The (11-20) surface of GaAlP2 (space group P3m1) (9.6 Å film) was studied in HSE06@PBE, where its E_vac − E_CBM equals 3.66 eV.

The (100) surface plane of Ru2Ir (space group Immm, #71) (t_film = 6.8 Å) was studied in r2SCAN meta-GGA, where its density of electronic states g(E) within roughly 0.2 eV on either side of the Fermi level equals 1.252 states/eV per atom.

Within PET-OMat-S (machine-learned potential), the (10-10) surface plane of CoZn (space group P6_3/mmc, #194) (t_film = 6.8 Å) is found to have a γ_surf of 1.11 J/m².

The (010) surface plane of In5P3As2 (space group Cm, #8) (t_film = 8.6 Å) was studied in PBE+D3(BJ), where its E_vac − E_VBM equals 4.99 eV.

The (110) surface plane of Mn2AuAl (space group Pmmm, #47) (t_film = 4.5 Å) was studied in DFT (PBEsol), where its magnetization M equals 1.83 μ_B/atom.

Within PBEsol+D3, the (11-20) surface plane of Cd2PI (space group P3m1, #156) (t_film = 10.9 Å) is found to have a computed direct band gap of 0.969 eV.

Within DFT (PBEsol), a neutral B vacancy in YB6 (space group Pm-3m) (28-atom cell) is found to have a density of electronic states g(E) within roughly 0.4 eV on either side of the Fermi level of 0.152 states/eV per atom.

Within r²SCAN+D3(BJ)-ATM, Cu (space group Fm-3m) is found to have an average volume per atom of 11.3 A^3/atom. Experimentally, it has a volume of 11.79 Å³/atom (293 K, diffraction).